{"formula": "Cu1 Ir2 Ta1", "sg": "I4/mmm", "case": "biaxial ε_∥ = +0.8%, (001) plane", "xc": "HSE06", "calculated electronic band gap [eV]": 0.00}
{"formula": "antifluorite K2O", "sg": "Fm-3m", "xc": "HSE06", "calculated electronic band gap [eV]": 3.09}
{"formula": "Ba2Sb2O5", "sg": "P21/c", "xc": "DSH", "calculated electronic band gap [eV]": 3.62}
{"formula": "Mo1 S2 Se2 Ti1", "sg": "P-6m2", "xc": "PBEsol+DMFT", "calculated electronic band gap [eV]": 0.00}
{"formula": "Ge1 Hf3 Si1 Zr1", "sg": "C2", "xc": "r2SCAN", "calculated electronic band gap [eV]": 0.00}
{"formula": "In2 Ni3 Se2", "sg": "R-3m", "case": "biaxial ε_∥ = -1.5%, (11-20) plane", "xc": "HSE06", "calculated electronic band gap [eV]": 0.00}
{"formula": "In2 Ti1 Y2", "sg": "Immm", "xc": "HSE06", "calculated electronic band gap [eV]": 0.00}
{"formula": "B1 Ca1 Rh2 Zn2", "sg": "P4/mmm", "xc": "HSE06", "calculated electronic band gap [eV]": 0.00}
{"formula": "Be2Si2P3As", "sg": "C2", "xc": "TASK", "calculated electronic band gap [eV]": 1.61}
{"formula": "Se2 Te1", "sg": "R-3m", "xc": "sX-LDA", "calculated electronic band gap [eV]": 0.26}
{"formula": "MgZnS2", "sg": "I-42d", "xc": "r²SCAN+D3(BJ)", "calculated electronic band gap [eV]": 3.40}
{"formula": "Hf1 O3 Pb1", "sg": "R3c", "xc": "revTPSS", "calculated electronic band gap [eV]": 3.00, "experimental value": "Hf1 O3 Pb1 (perovskite, Pbam): band gap 3.4 eV (optical measurement)"}
{"formula": "Mg3ZnS4", "sg": "Cmmm", "xc": "HSEsol", "calculated electronic band gap [eV]": 2.18}
{"formula": "fluorite-type CoSi2", "sg": "Fm-3m", "case": "biaxial ε_∥ = +2%, (111) plane", "xc": "HSE06", "calculated electronic band gap [eV]": 0.00}
{"formula": "Ga1 In3 P4", "sg": "Pmm2", "case": "lattice fixed to that of In3GaAs4", "xc": "HSE06", "calculated electronic band gap [eV]": 0.90, "experimental value": "In0.75Ga0.25P (P63mc): band gap 1.6 eV (nanostructure, 10 K, photoluminescence assigned to band-to-band emission)"}
{"formula": "BaAl2Po4", "sg": "I422", "xc": "MS0", "calculated electronic band gap [eV]": 1.29}
{"formula": "Nb1 Pt1 Ru2", "sg": "P4/mmm", "xc": "LAK", "calculated electronic band gap [eV]": 0.00}
{"formula": "Hf1 Pd2", "sg": "Immm", "case": "lattice fixed to that of TaPd2", "xc": "HSE06", "calculated electronic band gap [eV]": 0.00}
{"formula": "Ge1 In2 N4 Zn1", "sg": "Pm", "xc": "HSE06", "calculated electronic band gap [eV]": 0.96}
{"formula": "Al2 Se1 Sn1", "sg": "I-42d", "case": "lattice fixed to that of Al2SnTe", "xc": "mTASK", "calculated electronic band gap [eV]": 1.75}
{"formula": "Cd2 Se1 Te1", "sg": "I-42d", "xc": "r2SCAN", "calculated electronic band gap [eV]": 1.02}
{"formula": "MgHgZn2S4", "sg": "R3m", "xc": "HSE06", "calculated electronic band gap [eV]": 1.94}
{"formula": "33R-SiC", "sg": "R3m", "case": "+3% (0001) biaxial strain, out-of-plane dimension fixed", "xc": "LAK", "calculated electronic band gap [eV]": 2.68, "experimental value": "unstrained SiC (33R, R3m): band gap 3.0 eV"}
{"formula": "ScTiAuGa", "sg": "P4mm", "case": "on the lattice of ScTiIrGa", "xc": "OFR2", "calculated electronic band gap [eV]": 0.00}
{"formula": "Hg1 Mg2 O5 Zn2", "sg": "R3m", "xc": "BEEF-vdW", "remark": "doubtful: the gap is so narrow that the bands may be crossed or inverted", "calculated electronic band gap [eV]": 0.12}
{"formula": "Al1 As1 Se1 Zn1", "sg": "R3m", "case": "biaxial ε_∥ = -1.5%, (0001) plane", "xc": "B3LYP", "calculated electronic band gap [eV]": 2.83}
{"formula": "Al1 Ga1 O3", "sg": "Cmc21", "xc": "HSE06+D3(BJ)", "calculated electronic band gap [eV]": 5.14, "experimental value": "Al1 Ga1 O3 (alloy, R-3c): band gap 6.45 eV (film, XPS energy-loss onset)"}
{"formula": "F6 H3 In1 Tl2", "sg": "C2/m", "xc": "HISS", "calculated electronic band gap [eV]": 3.74}
{"formula": "CrSnGe", "sg": "I4mm", "xc": "HSE06", "calculated electronic band gap [eV]": 0.76}
{"formula": "Hf1 O8 Sr1 V2", "sg": "C2/m", "case": "uniaxial strain ∥ [001]: -0.75%", "xc": "HSE06", "calculated electronic band gap [eV]": 4.61}
{"formula": "Bi3 Sr2", "sg": "Immm", "xc": "HSE06", "calculated electronic band gap [eV]": 0.00}
{"formula": "SrAgIn2", "sg": "R3m", "xc": "PBEsol", "calculated electronic band gap [eV]": 0.00}